{"formula": "trigonal ordered Mg0.5Zn0.5O", "sg": "P3m1", "case": "(0001) plane strained biaxially by +1.5%", "measured": "Mg0.5Zn0.5O (alloy, P63mc): band gap = 4.5 eV (film)", "xc": "HSE06@PBE", "calculated band gap [eV]": 3.58}
{"formula": "fluorite-type AuIn2", "case": "pressure: 2 GPa", "measured": "AuIn2 (Fm-3m) at ambient pressure: band gap = 0 eV (a metal, no gap)", "xc": "GGA-PBE", "calculated band gap [eV]": 0.00}
{"formula": "tetragonal ordered CdS0.5Se0.5", "sg": "P-4m2", "case": "(001) plane strained biaxially by -0.8%", "xc": "GGA-PBE", "calculated band gap [eV]": 0.70}
{"formula": "tr3-CaSi2", "case": "pressure: 4 GPa", "measured": "CaSi2 (3-layer polytype, R-3m) at ambient pressure: band gap = 0 eV (metallic, no gap)", "xc": "GGA-PBE", "calculated band gap [eV]": 0.00}
{"formula": "MgZnTe2", "sg": "P-4m2", "case": "+1% biaxial strain in the (001) plane", "xc": "MS2", "calculated band gap [eV]": 1.91}
{"formula": "B1 LaP", "xc": "GGA-PBE", "calculated band gap [eV]": 0.00}
{"formula": "trigonal InAuPdAg", "sg": "P3m1", "xc": "DFT-LDA", "calculated band gap [eV]": 0.00}
{"formula": "Ti2AlC MAX phase", "sg": "P63/mmc", "case": "(0001) plane strained biaxially by -1.5%", "measured": "unstrained Ti2AlC (MAX phase, P63/mmc): band gap = 0 eV (a metal, no gap)", "xc": "GGA-PBE", "calculated band gap [eV]": 0.00}
{"formula": "cubic InB3N4", "sg": "P-43m", "xc": "PBEsol+D3", "calculated band gap [eV]": 3.38}
{"formula": "cubic CdF2", "case": "(001) plane strained biaxially by +0.75%", "measured": "unstrained CdF2 (Fm-3m): band gap = 8.0 eV (approximate value)", "xc": "HSE", "calculated band gap [eV]": 5.18}
{"formula": "cubic AlP", "case": "-1% uniaxial deformation along [111]", "measured": "unstrained AlP (F-43m): band gap = 2.52 eV (0 K, indirect)", "xc": "HSE06@PBE", "calculated band gap [eV]": 2.23}
{"formula": "hexagonal La2O2S", "case": "pressure: 8 GPa", "xc": "HSE06@PBE", "calculated band gap [eV]": 4.38}
{"formula": "tetragonal ordered Ga0.5Al0.5N", "sg": "P4/mmm", "case": "-3% strain along the [001] axis, no transverse cell relaxation", "xc": "GGA-PBEsol", "calculated band gap [eV]": 1.28}
{"formula": "BaAlGeH", "sg": "P3m1", "case": "+1% biaxial strain in the (0001) plane", "xc": "HSE06@PBE", "calculated band gap [eV]": 1.11}
{"formula": "tetragonal SbBN2", "sg": "P-4m2", "case": "fixed AlBN2 cell", "xc": "optB88-vdW", "calculated band gap [eV]": 0.00}
{"formula": "delafossite CuAlO2", "sg": "R-3m", "xc": "HSE", "calculated band gap [eV]": 3.50}
{"formula": "trigonal TaNb2C3", "sg": "P-3m1", "xc": "AM05", "calculated band gap [eV]": 0.00}
{"formula": "wurtzite BP", "measured": "BP (F-43m): band gap = 2.1 eV (indirect)", "xc": "HSE03", "calculated band gap [eV]": 1.54}
{"formula": "tetragonal ordered Ge0.75Si0.25", "sg": "P-4m2", "case": "(001) plane strained biaxially by +1.5%", "xc": "PBE0", "calculated band gap [eV]": 1.32}
{"formula": "ringwoodite (Mg2SiO4)", "case": "+0.8% uniaxial deformation along [001]", "measured": "unstrained Mg2SiO4 (forsterite, Pnma): optical gap = 7.5 eV (single crystal, onset of absorption, possibly excitonic, band gap may be higher, optical transmission)", "xc": "HSE06@PBE", "calculated band gap [eV]": 6.89}
{"formula": "half-Heusler HfNiSi", "case": "pressure: 4 GPa", "xc": "r²SCAN", "calculated band gap [eV]": 0.88}
{"formula": "zinc-blende MgTe", "measured": "band gap = 3.6 eV", "xc": "GGA-PBEsol", "calculated band gap [eV]": 2.34}
{"formula": "B2 YTl", "xc": "GGA-PBE", "calculated band gap [eV]": 0.00}
{"formula": "ScCuS2", "sg": "P3m1", "case": "+1.6% uniaxial strain along [0001], other dimensions held", "measured": "unstrained ScCuS2 (P3m1): band gap = 2.05 eV (powder, diffuse reflection spectroscopy)", "xc": "B3LYP", "calculated band gap [eV]": 2.07}